DFT results

compound & symmetry & case & functional & remark & result & experiment \\
\hline
tetragonal Sc3TaPt12 & P4/mmm & neutral O_i, 32-atom cell & r²SCAN & - & density of states within about 0.4 eV of the Fermi level 0.473 states/eV per atom & - \\
monoclinic Mg3ZnTe4 & Cm & - & HSE & - & hole mass (harmonic mean over directions) 0.401 m_e & - \\
monoclinic Mo2ReS4Se2 & Cm & - & optB88-vdW & - & density of states within about 0.2 eV of the Fermi level 0.613 states/eV per atom & - \\
tetragonal Tl2CrFeF6 & I4/mmm & Zn_Tl, 1 in 6 & optB88-vdW & - & net spin moment of the cell 22.92 μB; largest spin moment on one atom 3.619 μB & - \\
trigonal SrVZnF6 (11-20) & P312 & 10.8 Å film & r2SCAN+rVV10 & - & largest spin moment on one atom 2.424 μB & - \\
trigonal Hf5TaC2 & P3m1 & - & r2SCAN+D3(BJ)-ATM & - & density of states within about 0.4 eV of the Fermi level 0.686 states/eV per atom & - \\
rhombohedral CuAl4 (10-11) & R-3m & 4.9 Å film & GGA-PBEsol & - & work function 4.3 eV & - \\
monoclinic AgSnMnTe3 (001) & P21/m & 9.3 Å film & HSE & - & computed band gap 0.0 eV & - \\
tetragonal SrCaBi6 & P4/mmm & neutral V_Ca, 32-atom cell & r2SCAN+SOC & doubtful & density of states within about 0.4 eV of the Fermi level 0.558 states/eV per atom & - \\
Ag2ZnSiO4 & I-4 & B substituting for Si, 1 in 4 & HSE & - & computed widest gap near the Fermi level 1.817 eV; computed gap between filled and empty levels 0.000 eV & - \\
tetragonal CaPtAuAl2 & P4/nmm & neutral V_Ca, 30-atom cell, from the pure elements & r2SCAN+SOC & doubtful: it includes the strain energy of another functional's geometry & defect formation energy 3.3 eV & - \\
monoclinic Fe2Pt2Ni5 & C2/m & - & GGA-PBEsol & - & longitudinal speed of sound in a polycrystal 5.284 km/s; transverse speed of sound in a polycrystal 2.670 km/s; elastic Debye temperature 391.2 K & - \\
monoclinic Sc4SbBi3 & P2/c & - & GGA-PBEsol & - & bulk modulus 66 GPa & - \\
In3Te & Pnma & (110) surface, 8.8 Å film & OFR2 & doubtful: it includes the strain energy of another functional's geometry & surface energy 0.3 J/m2 & - \\
orthorhombic Ti2NbCo & Cmmm & - & PET-OMat-S (machine-learned potential) & - & volume 15 Å³/atom & - \\
tetragonal cadmium selenide & P42/mnm & - & Stillinger-Weber (force field) & - & volume 30 Å³/atom & CdSe (P63mc): volume 28.05 Å³/atom (diffraction) \\
tetragonal VCr7 (100) & I4/mmm & 4.0 Å film & HSE & - & density of states within about 0.2 eV of the Fermi level 0.848 states/eV per atom & - \\
monoclinic K4Bi3SbS4Se4 & Cm & - & PET-MAD-S 1.6 (machine-learned potential) & - & volume 29 Å³/atom & - \\
tetragonal Mg2GeSe4 & I-42m & neutral Se_Ge, 35-atom cell & r²SCAN & - & mean outward shift of the defect site's first shell of neighbours 0.172 Å; largest shift of a host atom 0.192 Å & - \\
tetragonal CdZn4S4Se & I-4m2 & - & PET-MAD-S 1.6 (machine-learned potential) & - & shear modulus (Hill average) 27.90 GPa; Young's modulus (Hill average) 73.69 GPa; elastic constant C11 113.4 GPa; elastic constant C12 33.22 GPa; elastic constant C13 57.24 GPa; elastic constant C33 94.59 GPa & - \\
monoclinic CdZn7S7Se & Pm & neutral V_S (site 7 of 7), 32-atom cell, from the pure elements & r2SCAN+rVV10 & - & defect formation energy 4.1 eV & - \\
Cu2GeS2Se & Imm2 & (010) surface, 22.4 Å film & r²SCAN & - & surface energy 0.4 J/m2 & - \\
NiAs-type niobium monosulfide (11-20) & P63/mmc & 9.8 Å film & GGA-PBEsol & - & work function 4.0 eV & - \\
hexagonal CaNi3Si2 & P6/mmm & neutral N_i, 36-atom cell, from the pure elements & HSE & doubtful: it includes the strain energy of another functional's geometry & defect formation energy 0.3 eV & - \\